With PBEsol, we obtain for BaMg2Bi2 [P-3m1, No. 164] an elastic modulus C33 of 59.62 GPa, an elastic modulus C44 of 25.67 GPa, a ν (Hill average) of 0.237, a longitudinal wave speed c_L in a polycrystal of 3.296 km/s, a transverse acoustic velocity v_T in polycrystalline form of 1.935 km/s and a Debye temperature from elastic wave velocities of 198.5 K.
Calculations on zinc monoselenide ((111)-plane biaxial strain: +2%) with LAK yield a cell volume per atom of 24.5 Å3/atom. When unstrained ZnSe (F-43m) is measured, the volume is 22.76 Å³/atom (diffraction).